compound  space group  system  measured  theory  result
NaLiS  P42/mmc  -  -  TPSS  theoretical smallest direct gap 3.212 eV
SrCdBiF  P4/nmm  uniaxial strain ∥ [110]: -1%  -  HSE06 hybrid DFT  theoretical smallest direct gap 0.904 eV; energy relative to the unstrained cell 0.340 meV/atom; uniaxial stress, positive in tension -0.440 GPa
Ga₄P₂AsSb  P3m1  -  -  HSE06 hybrid DFT  theoretical smallest direct gap 0.276 eV
NaBiS2  R-3m  on the lattice of CuBiS2  NaBiS2 (alloy, Fm-3m): band gap = 1.4 eV (nanostructure, optical absorption)  HISS  theoretical smallest direct gap 2.817 eV